Simulation summary

With DFT-PBEsol, we obtain for CoF4Li (P21/c) (alternating spin-up and spin-down (001) planes) a theoretical smallest direct gap of 0.231 eV.
Calculations on BGaN2 (Pmm2) (at 3 GPa) with PBE0@PBE yield a theoretical smallest direct gap of 4.582 eV.
With DFT-HSE06, we obtain for ordered Si0.5Ge0.5O2 (P21) (under biaxial strain of +3% in the (001) plane, other dimensions fixed) a theoretical smallest direct gap of 6.122 eV.
With DFT-HSE06, we obtain for a freestanding sheet of ordered HfS1.5Se0.5 a theoretical smallest direct gap of 1.841 eV.
Calculations on SnGe3Si2N8 (Pm) (+1.5% biaxial strain in the (001) plane, other dimensions held) with PBE+D3(BJ) yield a theoretical smallest direct gap of 2.110 eV.
With AM05, we obtain for NbO10Ta2V (Amm2) a theoretical smallest direct gap of 1.955 eV.
With DFT-PBEsol, we obtain for B1 IRb (at 3 GPa) a theoretical smallest direct gap of 4.180 eV. Measurements on IRb (rocksalt, Fm-3m) at ambient pressure find a band gap of 6.1 eV.
With vdW-DF-cx, we obtain for InGaAl4N6 (Cm) (-1.6% biaxial strain in the (100) plane) a theoretical smallest direct gap of 2.596 eV.
With RPBE, we obtain for C40 CrSi2 (+3% axial strain in the [0001] direction) a theoretical smallest direct gap of 0.651 eV. Experimentally, unstrained CrSi2 (P6222) has a smallest direct gap of 0.67 eV (optical absorption).
With WC, we obtain for ordered Mg0.75Cd0.125Zn0.125O (P2/m) (+0.5% biaxial strain parallel to (010)) a theoretical smallest direct gap of 2.713 eV.
With HSE03, we obtain for rhombohedral GeTe (-2% biaxial strain parallel to (0001)) a theoretical smallest direct gap of 0.529 eV.
Calculations on O6Si2Sn (C2) (+1% axial strain in the [100] direction) with PBE0@PBE yield a theoretical smallest direct gap of 6.026 eV.
With TASK, we obtain for O9Pb3SnTi2 (P4/mmm) (at 12 GPa) a theoretical smallest direct gap of 2.472 eV.
With r²SCAN+D3(BJ), we obtain for MgCdZnO3 (Cm) (+1.5% shear strain between [010] and [001]) a theoretical smallest direct gap of 1.322 eV.
With GLLB-SC, we obtain for BeBrCl (Ima2) (+2% axial strain in the [001] direction) a theoretical smallest direct gap of 9.398 eV.
With HSEsol, we obtain for Ba2O6SbTa (Fm-3m) (at 10 GPa) a theoretical smallest direct gap of 2.179 eV.